First-principles data

| formula | space group | case | theory | remark | calculated band gap [eV] | lab value |
|---|---|---|---|---|---|---|
| CdCl2 | R-3m | +3% biaxial strain in the (0001) plane | PBE+D3(BJ) | - | 3.17 | unstrained CdCl2 (R-3m): band gap = 6.4 eV (single crystal, near-normal-incidence reflectance) |
| O6PbSrZr2 | P4/mmm | - | SCAN | - | 3.43 | - |
| 1T-HfSe2 | P-3m1 | (0001) biaxial strain, ε∥ = +3%, ε⊥ = 0 | HSEsol | - | 1.07 | unstrained HfSe2 (P-3m1): band gap = 1.1 eV |
| Cu3NbS2Se2 | Cmm2 | (001) biaxial strain, ε∥ = +1%, ε⊥ = 0 | hybrid DFT (HSE06) | - | 2.37 | - |
| body-centered cubic Na | - | under an applied pressure of 2 GPa | DFT-PBE | - | 0.00 | Na (bcc, Im-3m) at ambient pressure: band gap = 0 eV (a metal, no gap) |
| TaVO5 | Pm | at 10 GPa | DFT (LDA) | - | 0.94 | - |
| BrHg2N | R3m | under an applied pressure of 4 GPa | PBE+D3(BJ) | - | 0.00 | - |
| Al2AsSb | R3m | -2% uniaxial strain along [11-20] | PBE0 | - | 1.66 | - |
| HfN2V | P4/mmm | uniaxially strained by -2.4% along [100] | DFT-PBE | not the ground state | 0.00 | - |
| Cd2MgS4Zn | P3m1 | uniaxially strained by +1.6% along [11-20] | DFT (LDA) | - | 1.14 | - |
| ordered TlCl0.75Br0.25 | Pmmm | - | HSE06@PBE | - | 2.07 | - |
| Si7Sn5 | P3m1 | (10-10) in-plane biaxial strain of +1.6% | hybrid DFT (HSE06) | - | 0.18 | - |
| SbTaO4 | Cmmm | - | GW (G₀W₀@PBE) | - | 1.42 | SbTaO4 (phase not stated): band gap = 3.7 eV (powder) |
| InPO4 | I41/amd | - | HSE06@PBE | - | 5.07 | InPO4 (orthorhombic, Cmcm): band gap = 4.5 eV |
| MgZn3O4 | Pm | - | DFT-PBEsol | - | 1.22 | MgZn3O4 (alloy, P63mc): band gap = 3.83 eV (film, optical absorption) |
| normal spinel In2MgO4 | - | - | B3LYP | - | 3.93 | - |
| LaLuTi2O6 | I-42m | on the lattice of LaLuAl2O6 | hybrid DFT (HSE06) | - | 0.00 | - |
| HgMgTe3Zn | Imm2 | (001) in-plane biaxial strain of +1% | PBE0@PBE | - | 2.09 | - |
| In2TaNbP4I4 | - | sheet | HSE06@PBE | - | 0.83 | - |
| CrO6W | - | atomically thin sheet | DFT-PBEsol | - | 0.93 | - |
| Ge3Si3N8 | Pm | - | DFT (LDA) | - | 3.41 | - |
| AsGaInP | P3m1 | (0001) biaxial strain, ε∥ = +3%, ε⊥ = 0 | r2SCAN+D3(BJ) | - | 0.34 | - |
| ordered Ga0.8Al0.2P | Imm2 | (001) biaxial strain, ε∥ = -3.6%, ε⊥ = 0 | DFT-PBE | - | 1.34 | - |
| Co2Fe2NiPt | P4mm | (001) in-plane biaxial strain of +3.6% | DFT-PBE | - | 0.00 | - |